Simulation summary

Compound, Space group, Case, Method, Remark, Result, experiment
LuSiO, "R-3m, rhombohedral", [11-20]–[1-100] shear strain: +2.25%, r2SCAN-L, -, computed band gap 0.84 eV, -
Ag₂Mg₂Sr₃As₄, "P-3m1, trigonal", -, DFT (r2SCAN), -, volume 25.1 Å³ per atom, -
wolframite-type TaGaO₄, -, "+2% (010) biaxial strain, out-of-plane dimension fixed", DFT (r2SCAN), -, "mean in-plane stress, positive in tension 9.723 GPa", -
PdFe₃Ir₃, "Cmcm, orthorhombic", at 9 gigapascals, SCAN, -, computed band gap 0.00 eV, -
Rb₃SbF₆, "R3, rhombohedral", -, RS-DDH, -, computed band gap 7.80 eV, -
Sr₄Li₄As₃P, "Pm, monoclinic", -, HSE03, -, computed band gap 1.60 eV, -
C₂H₆Zn, "P2₁/c, monoclinic", -, r2SCAN+D4, doubtful, hole mass (harmonic mean over directions) 2.538 m_e, -
AuYO₂, "P6₃/mmc, hexagonal", "ε_[11-20] = -3%, uniaxial", PET-OMAD-S+D3(BJ) (machine-learned potential), -, "energy relative to the unstrained cell 6.988 meV/atom; uniaxial stress, positive in tension -4.509 GPa", -
PtAlIn, P4/nmm, +1.5% uniaxial strain along [100], hybrid DFT (HSE06), -, "density of states within about 0.2 eV of the Fermi level 0.340 states/eV per atom; energy relative to the unstrained cell 0.583 meV/atom; uniaxial stress, positive in tension 0.889 GPa", -
RhSi, C2/m, -, PET-OMat-S (machine-learned potential), -, volume 13.3 Å³ per atom, RhSi (P21/c): volume 13.04 Å³/atom (diffraction)
GaAlIn₃PAs₄, "C2, monoclinic", "(100) biaxial strain, ε = -3%", DFT (PBEsol), -, volume 24.6 Å³ per atom, -
CoNi2In3, P4/mmm, -, DFT (LDA), doubtful: it includes the strain energy of another functional's geometry, energy of formation -0.06 eV per atom, -
In₂NiIr₂Zr₃Mg, "Amm2, orthorhombic", -, HSE03+SOC, -, computed band gap 0.00 eV, -
vacancy-ordered double perovskite Rb2SnCl6, Fm-3m, -, DFT (r2SCAN), doubtful, hole mass (harmonic mean over directions) 1.570 m_e, -
Co₅Y₂Sb₂, "P4/mmm, tetragonal", -, hybrid DFT (HSE06), -, net moment 0.79 μB per atom, -
Mn2GeCl6, C2/m, spins up-up-down-down, OFR2, -, net moment 0.00 μB per atom, -